DFT results

At the r2SCAN+rVV10 level, Sr4GaSb (Pnma) shows an E_form of the lowest-energy stoichiometric antisite pair of 0.57 eV. At the r2SCAN+rVV10 level, BiBrO₂Sn (Cmcm, orthorhombic) shows a shear modulus G of 30 GPa and a Young modulus of 77 GPa. According to r2SCAN+rVV10, BiScTe₃ (R3m, rhombohedral) has a ρ of 6.55 g/cm3, a formation energy ΔEcp relative to the most competing phases of 25 meV atom⁻¹ and a cohesive energy per atom of 3.69 eV per atom. At the HSE06+MBD-FI (on r2SCAN+rVV10's structures) level, α-Bi₂Te₃ (scheme: MBD-FI, parts: layers) shows a HSE06 exfoliation energy per unit area with many-body dispersion (MBD-FI) of 15.0 meV Å⁻². At the r2SCAN meta-GGA level, a neutral vacant Au site (Va_Au) in Heusler Au₂InPr (remark: 4f moments left out) shows a change in total cell magnetization due to one vacancy of 0.00 μ_B. Experiment gives InTe (Fm-3m) a volume of 29.22 Å³/atom (diffraction). At the r2SCAN+rVV10 level, rock-salt InTe shows a V/N of 29.6 Å^3/atom. At the r2SCAN meta-GGA level, LuAg4 (I4/m) shows a net spin moment of 0.00 μB/atom. According to the study of a defect (r2SCAN, against HSE06's band edges), Fe on Si's site in β-Si3N4 (P63/m) has a formation energy of the defect with the Fermi level at mid-gap, under growth conditions that favour it of 1.78 eV.